DFT results

vacancy-ordered double perovskite cesium hexabromoplatinate(IV) by GGA-PBEsol => mass per unit volume 5.220 g/cm3, mean nearest-neighbour (NN) spacing 2.761 angstrom, unit-cell parameter a 10.62 angstrom, mean distance between the Br site and its first-shell neighbors 2.476 angstrom; vs measured: a = 10.67 Å (powder)
rhombohedral indium aluminum phosphide (InAlP₂) in No. 166 by GGA-PBE => mass per unit volume 4.515 g/cm3, mean nearest-neighbour (NN) spacing 2.606 angstrom, unit-cell parameter a 3.755 angstrom, lattice parameter c 18.41 angstrom, average distance from the P site to its 6 nearest neighbors 2.660 angstrom
monoclinic tantalum selenide (Ta₃Se₄) in No. 12 by GGA-PBE => mass per unit volume 10.22 g/cm3, mean nearest-neighbour (NN) spacing 2.611 angstrom, unit-cell parameter a 14.20 angstrom, unit-cell parameter b 3.368 angstrom, lattice parameter c 6.392 angstrom, lattice angle β of the conventional cell 114.1 °
orthorhombic TiMoAl₂ intermetallic in No. 47 by GGA-PBEsol => mass per unit volume 5.386 g/cm3, mean nearest-neighbour (NN) spacing 2.700 angstrom, unit-cell parameter a 2.724 angstrom, unit-cell parameter b 4.101 angstrom, lattice parameter c 5.460 angstrom, average distance from the Mo site to its 12 nearest neighbors 2.777 angstrom
hexagonal Ru₅Ni intermetallic in No. 187 by GGA-PBEsol => mass per unit volume 12.09 g/cm3, mean nearest-neighbour (NN) spacing 2.579 angstrom, unit-cell parameter a 2.675 angstrom, lattice parameter c 12.50 angstrom, average distance from the Ni site to its 12 nearest neighbors 2.613 angstrom
hunchunite (Au₂Pb), +2% equibiaxial strain in (001) by GGA-PBEsol => mass per unit volume 15.70 g/cm3, mean nearest-neighbour (NN) spacing 2.946 angstrom, smallest first-neighbour distance of gold 2.802 angstrom, d_max from Au to its first coordination shell 2.867 angstrom, perpendicular strain ε_⊥ along the (001) normal -2.714 %
cubic CuNi₇ intermetallic in No. 225 by GGA-PBE => mass per unit volume 8.974 g/cm3, mean nearest-neighbour (NN) spacing 2.494 angstrom, unit-cell parameter a 7.055 angstrom, average distance from the Cu site to its 12 nearest neighbors 2.494 angstrom
tetragonal strontium pernitride in No. 139 by GGA-PBE => mass per unit volume 4.110 g/cm3, mean nearest-neighbour (NN) spacing 1.677 angstrom, unit-cell parameter a 3.851 angstrom, lattice parameter c 6.301 angstrom, average distance from the Sr site to its 10 nearest neighbors 2.740 angstrom; vs measured: a = 3.805, c = 6.296 Å (298 K, powder X-ray diffraction)